Computed values

r²SCAN+rVV10 run on Cs3NpSn2Te6 (space group C2/m) finished: V/N = 39.7 Å³/atom
r2SCAN meta-GGA run on NdO2PmS (space group P3m1) finished: V/N = 18.4 Å³/atom
r²SCAN+rVV10 run on C2H4Li2N2O6S (space group P21/c) finished: V/N = 9.4 Å³/atom; vs experimental value: volume 9.63 Å³/atom (110 K, diffraction)
r2SCAN meta-GGA run on B6Nb2V (space group P6/mmm) finished: V/N = 8.9 Å³/atom
r2SCAN meta-GGA run on B4ScW (space group P6/mmm) finished: V/N = 9.2 Å³/atom
r²SCAN+U run on KPbCrF6 (space group P-31c) finished: V/N = 16.0 Å³/atom
r2SCAN meta-GGA run on Hf5Mn4Co (space group P4/mmm) finished: V/N = 16.6 Å³/atom
r2SCAN meta-GGA run on Co3La6Te (space group P21/m) finished: V/N = 28.5 Å³/atom
r2SCAN meta-GGA run on CaGaIrZn (space group Cmc21) finished: V/N = 19.1 Å³/atom
r2SCAN meta-GGA run on Mn3NiRh4 (space group Pmmm) finished: V/N = 13.3 Å³/atom
r2SCAN meta-GGA run on CoCu (space group P3m1) finished: V/N = 11.1 Å³/atom
r2SCAN meta-GGA run on SrIrIn2 (space group Cmcm) finished: V/N = 24.3 Å³/atom
r²SCAN+rVV10 run on Cl8KMgPu2 (space group P2/m) finished: V/N = 28.5 Å³/atom
r2SCAN meta-GGA run on AlGa8Sc2 (space group P4/mmm) finished: V/N = 17.6 Å³/atom
r2SCAN meta-GGA run on Sr8Zn2Ga (space group C2/m) finished: V/N = 39.8 Å³/atom
r2SCAN meta-GGA run on FeHfZr2 (space group C2/m) finished: V/N = 19.9 Å³/atom
r2SCAN meta-GGA run on La6NiAu2 (space group P21/c) finished: V/N = 31.6 Å³/atom
r2SCAN meta-GGA run on InSSc2 (space group R3m) finished: V/N = 21.0 Å³/atom
r2SCAN meta-GGA run on Ga2LaRh2Y (space group P-3m1) finished: V/N = 20.9 Å³/atom
r²SCAN+rVV10 run on C4H8CuN2O6 (space group P21/c) finished: V/N = 10.2 Å³/atom; vs experimental value: volume 10.68 Å³/atom (298 K, diffraction)
r²SCAN+U run on CuMg2(PO4)2 (space group P-1) finished: V/N = 11.0 Å³/atom
r2SCAN meta-GGA run on Cu6La2Si3 (space group P-62m) finished: V/N = 17.2 Å³/atom
r2SCAN meta-GGA run on Ag4Au3Pd2 (space group C2/m) finished: V/N = 16.7 Å³/atom
r2SCAN meta-GGA run on Al6CaMg2O12 (space group P-6) finished: V/N = 8.8 Å³/atom